Task: estimate the DFT-r2SCAN result for half-Heusler MnAuSb.
Answer: highest magnetic moment on any atom 4.35 μ_B, μ$_{0M}$ 0.00 T, magnitude of the spin polarisation P at the Fermi energy 0.0 % and energy change from FM to the most stable non-FM ordering -40 meV per magnetic atom
In experiments on MnAuSb (F-43m), the ordered moment is 4.2 μB (for Mn).

Task: estimate the DFT-HSE06 result for PbAs$_2$O$_6$ (P$\bar{3}$1m).
Answer: formation energy per atom -1.28 eV atom⁻¹